* F6 O4 Pb1 Zr3 [Fm-3m, cubic], pressurized to 12 GPa: PET-OMAD-S (machine-learned potential) (remark: without LO-TO splitting) highest Γ-point phonon frequency 686 1/cm
* Pb2HfSnO6 [P4/mmm]: r2SCAN+rVV10 (remark: doubtful) directionally averaged hole effective mass (harmonic mean) 1.596 m0
* WMoO6 [P4mm], +1% biaxial strain in the (001) plane: GGA-PBE energy difference ΔE with respect to the unstrained lattice 3.314 meV per atom, mean in-plane normal stress in the tension-positive convention 3.880 GPa
* Ag1 Ga1 S1 Se1 [R3m, rhombohedral]: DFT-LDA density of states within about 0.2 eV of the Fermi energy 0.344 states/eV per atom
* Sb2 Ti1 Zn1 [R3m, rhombohedral]: PET-OMAD-S (machine-learned potential) mean atomic volume 28.9 A^3/atom
* SiNbAlC [P-3m1]: PET-OMat-S (machine-learned potential) GH 30.72 GPa, polycrystalline Young's modulus (Hill) 85.53 GPa, second-order elastic constant C11 252.5 GPa, second-order elastic constant C12 88.11 GPa, second-order elastic constant C13 70.80 GPa, second-order elastic constant C33 230.4 GPa
* Mg1 O3 Zn2 [P3m1, trigonal], pressurized to 12 GPa: GGA-PBEsol mean atomic volume 11.0 A^3/atom
* Ge4 Ni1 Pd1 Pt2 [Pm, monoclinic], pressurized to 4.5 GPa: PET-OMat-S (machine-learned potential) mean atomic volume 15.6 A^3/atom
* trigonal Te [P3221, trigonal]: r²SCAN lowest zone-center optical phonon frequency (negative if imaginary) 83.87 1/cm
* Si2 Sn1 [P3m1, trigonal]: PW91 calculated band gap 0.00 eV
* Mo1 S4 Ti1 [P-6m2, hexagonal]: DFT-LDA (remark: doubtful) density of states within about 0.2 eV of the Fermi energy 0.220 states/eV per atom
* B20 FeSi, +1.6% [001] uniaxial strain: GGA-PBE lowest zone-center optical phonon frequency (negative if imaginary) 202.6 1/cm
* Al1 In1 N3 Y1 [P21, monoclinic]: r²SCAN directionally averaged hole effective mass (harmonic mean) 1.892 m0
* Ba1 O6 Pb1 Ti2 [P4/mmm, tetragonal]: GGA-PBEsol enthalpy of formation -2.80 eV atom⁻¹
* rock-salt HfN [Fm-3m, cubic]: DFT-LDA mean atomic volume 11.1 A^3/atom; vs experiment: volume 11.53 Å³/atom (diffraction)
* cubic perovskite BaRuO3, pressurized to 8 GPa: GGA-PBEsol total magnetic moment per atom 0.20 μB per atom; vs experiment: BaRuO3 (3C cubic perovskite, Pm-3m) at ambient pressure: saturation moment per atom 0.16 μB
* Lu1 Mn5 [P6/mmm, hexagonal], in the LuNi5 lattice: GGA-PBE nearest-neighbor distance averaged over all atoms 2.482 Å, mean distance between the Mn site and its first-shell neighbors 2.421 Å
* C1 Si11 [Cm, monoclinic], sheared by +3% between the [010] and [001] axes: WC density of states within about 0.4 eV of the Fermi energy 0.083 states/eV per atom
* cubic perovskite KNiF3: GGA-PBE (remark: doubtful) lowest zone-center optical phonon frequency (negative if imaginary) 136.4 1/cm
* Nb1 O8 Ta1 Y2 [C2, monoclinic]: GGA-PBE mean atomic volume 12.5 A^3/atom
* S3 Se5 W4 [P3m1, trigonal], +1.5% [0001] uniaxial strain: GFN1-xTB (tight binding) mean atomic volume 18.4 A^3/atom
* β-MnO2 [P42/mnm], -1.2% biaxial strain in the (001) plane: GGA-PBEsol lattice parameter along the a axis 4.318 Å, lattice constant c 2.854 Å, mass density 5.425 g/cm^3, nearest-neighbor distance averaged over all atoms 1.856 Å, min. O–1NN distance 1.856 Å, longest center-to-vertex distance in the O coordination polyhedron 1.863 Å; vs experiment: unstrained MnO2 (pyrolusite, P42/mnm): density 5.03 g/cm³ (298 K); unstrained MnO2 (β, rutile type, P42/mnm): a = 4.396, c = 2.871 Å
* In2Al4N5Sb [P3m1], +1% biaxial strain in the (0001) plane: DFT-LDA mean atomic volume 14.2 A^3/atom
* Li2 Mn1 O8 V3 [R3m, rhombohedral], pressurized to 8 GPa: PW91 total magnetic moment per atom 0.57 μB per atom
* HTT La2CuO4, +1% [001] uniaxial strain: r²SCAN mean atomic volume 13.5 A^3/atom; vs experiment: unstrained La2CuO4 (Cmce): volume 13.63 Å³/atom (diffraction)
* Al1 As1 In1 Sb1 [P3m1, trigonal]: B3LYP calculated smallest direct gap 0.825 eV
* SiGe [Ama2]: PET-MAD-S 1.6 (machine-learned potential) lowest zone-center optical phonon frequency (negative if imaginary) 76.05 1/cm
* alpha-CsPbI3 [Pm-3m, cubic]: DFT-LDA calculated smallest direct gap 0.935 eV
* Ga1 N1, +2% [1-100] uniaxial strain: GW (G0W0@PBEsol) calculated smallest direct gap 2.949 eV; vs experiment: unstrained Ga1 N1 (wurtzite, P63mc): band gap 3.4 eV (optical)
* Cl2 Fe1 [R-3m, rhombohedral], biaxial ε∥ = +0.75%, (0001) plane: GGA-PBEsol density of states within about 0.2 eV of the Fermi energy 0.786 states/eV per atom, Fermi velocity averaged over the Fermi surface 1.543 10⁵ m/s, spin polarisation of the electronic states near the Fermi level -100 %, largest local magnetic moment (spin contribution) 3.425 Bohr magnetons; vs experiment: unstrained Cl2 Fe1 (CdCl2 type, R-3m): ordered moment 4.5 μB (for Fe, extrapolated to 0 K)
* Sr3CdFe2O6 [C2/m], +1.6% biaxial strain in the (100) plane: SCAN total magnetic moment per atom 0.64 μB per atom
* Fe3Co2Ni [P4/mmm]: MEAM (force field) bulk elastic modulus 201 GPa